Calculated properties

r²SCAN+U predicts that the (100) surface of Zn2NiSeO6 (C2/c, monoclinic) has a specific surface energy of 0.76 J/m².
r2SCAN gives BaInSn (P3m1) a magnetization M of 0.00 μ_B/atom.
r2SCAN gives Na2AgP (Cmcm) a magnetization M of 0.00 μ_B/atom.
r²SCAN+rVV10 gives beta-dizirconium oxide phosphate an average volume per atom of 13.2 Å3/atom. Experiment gives Zr2O(PO4)2 (Cmce) a volume of 13.06 Å³/atom (diffraction).